First-principles data

At the r2SCAN meta-GGA level, AlHfLiPt (F-43m, cubic) shows a mh* (harmonic average over directions) of 0.697 mₑ.
According to DFT (PBEsol), B2Ga2P3Sb (R3m, rhombohedral) has a softest optical mode frequency at q = 0 (negative if unstable) of 66.70 cm-1.
According to HSE06+D3(BJ), NSbTe (P21/c, monoclinic) has a volume of 32.5 Å3/atom.
According to PBEsol+D3, BiCaI6K (P312, trigonal) (+1.6% biaxial strain in the (0001) plane, other dimensions held) has a calculated band gap Eg of 2.81 eV.
According to DFT (PBEsol), KSbZn (P4/nmm, tetragonal) has a VRH shear modulus G of 13.58 GPa, a Hill-averaged Young's modulus of 34.65 GPa, an elastic stiffness coefficient c11 of 51.06 GPa, an elastic stiffness coefficient c12 of 19.12 GPa, an elastic stiffness coefficient c13 of 15.54 GPa and an elastic stiffness coefficient c33 of 34.69 GPa.
At the GW (G₀W₀@PBE) level, AlPSi (P3m1, trigonal) shows a calculated lowest direct bandgap of 2.607 eV.
At the DFT (PBEsol) level, Al2As5Ga2In (I-4m2, tetragonal) shows a calculated band gap Eg of 0.60 eV.
At the DFT (PBEsol) level, AsB6P2Sb3 (P3m1, trigonal) (-2.4% biaxial strain in the (10-10) plane, other dimensions held) shows a softest optical mode frequency at q = 0 (negative if unstable) of 62.52 cm-1.
According to MACE-MPA-0 (machine-learned potential), wurtzite CdS (P63mc) (+0.5% biaxial strain in the (11-20) plane) has a volume of 26.4 Å3/atom. Measurements on unstrained CdS (P63mc) find a volume of 25.12 Å³/atom (diffraction).
At the DFT (PBEsol) level, Ba2C2Te (C2/m, monoclinic) shows a volume of 30.1 Å3/atom.
According to DFT (PBEsol), Cl6IrKRb2 (I4/m, tetragonal) has an average electron effective mass of 0.94 mₑ.
At the PET-OMAD-S+D3(BJ) (machine-learned potential) level, beta-HgS (F-43m) shows a volume of 24.6 Å3/atom. In experiments on it, the volume is 25.05 Å³/atom (diffraction).
According to HSE12s+SOC, AlAuCu2 (Pmmm, orthorhombic) (remark: doubtful: the k-mesh, or the interpolation on it, may be too coarse) has an electronic density of states near the Fermi level (within about 0.2 eV) of 0.231 states/eV per atom and an average band velocity magnitude at EF of 11.81 10⁵ m/s.
At the DFT (PBEsol) level, Cl3CsLi2 (Immm, orthorhombic) (on the lattice of Li2TlCl3) shows a softest optical mode frequency at q = 0 (negative if unstable) of 64.60 cm-1.
At the PBEsol+DMFT level, Ba2LaO6Ru (R-3, rhombohedral) (-1.5% biaxial strain in the (0001) plane) (remark: not the ground state) shows a highest long-lived on-site d-electron moment in the paramagnetic (PM) phase of 2.375 μB and a maximum instantaneous local moment of a d shell of 2.690 μB.
At the HSE06 hybrid DFT level, Al2As2GaP (Immm, orthorhombic) shows a formation energy per atom of -0.21 eV per atom.
According to HSE06 hybrid DFT, NRuTa2 (P-6m2, hexagonal) has a softest optical mode frequency at q = 0 (negative if unstable) of -155.7 cm-1.
According to r2SCAN meta-GGA, AgF6Ti (P-1, triclinic) (+1.5% biaxial strain in the (001) plane, other dimensions held) has a calculated band gap Eg of 0.67 eV.
At the MACE-MPA-0 (machine-learned potential) level, La2Zn2GeSn (Amm2) shows a volume of 25.0 Å3/atom.
At the DFT (PBEsol) level, BrF2IO2Sn4 (Cmm2, orthorhombic) shows an isotropic aggregate VS of 1.686 km/s and a θD from elastic constants of 204.6 K.
At the PET-OMat-S (machine-learned potential) level, LiPZn (P63mc, hexagonal) shows a B0 of 57 GPa.
According to rSCAN, H6HfK2 (P-62m, hexagonal) has a formation energy per atom of -0.44 eV per atom.
At the r2SCAN meta-GGA level, AsBiCa4O (I4mm, tetragonal) shows a softest optical mode frequency at q = 0 (negative if unstable) of 76.28 cm-1, a direction-averaged lattice contribution to the thermal conductivity at 300 K of 2.950 W/(m·K), a lattice thermal conductivity perpendicular to the c axis at 300 K of 3.349 W/(m·K) and a mean κ_lat of the monoisotopic crystal at T = 300 K of 2.969 W/(m·K).
According to BLYP, Fe2NiPt5 (I4/mmm, tetragonal) has a net magnetic moment μ of 1.09 μ_B/atom.
According to TPSSh, AsCaInO (P63mc, hexagonal) has a volume of 21.5 Å3/atom.
At the SCAN level, Al2GaSb3 (P3m1, trigonal) (remark: doubtful: it includes the strain energy of another functional's geometry) shows a formation energy per atom of -0.19 eV per atom.
At the r2SCAN meta-GGA level, Ga3NPSb (P3m1) (remark: without LO-TO splitting) shows a highest optical phonon frequency at Γ of 578 cm-1.
According to HSE03, PtCo2 (Cmcm) has a volume of 13.5 Å3/atom.
According to r²SCAN+SOC, SrMg2PtPb (I4mm) has a formation energy per atom of -0.61 eV per atom.
According to r2SCAN meta-GGA, NaBaSeF (P4/nmm) has an average electron effective mass of 0.35 mₑ.
At the r2SCAN meta-GGA level, NiCu2Sn2 (P-6m2) (on the lattice of PdCu2Sn2) shows a mean nearest-neighbour distance of 2.600 Å and an average distance from the Ni site to its 11 nearest neighbors of 2.752 Å.
At the LC-ωPBE level, CuAu-ordered CuInS2 (+3% biaxial strain in the (110) plane, other dimensions held) shows a calculated lowest direct bandgap of 6.057 eV, an E_strain of 18.69 meV atom⁻¹ and a mean in-plane normal stress in the tension-positive convention of 4.501 GPa. When unstrained CuInS2 (I-42d) is measured, the band gap is 1.53 eV (bulk).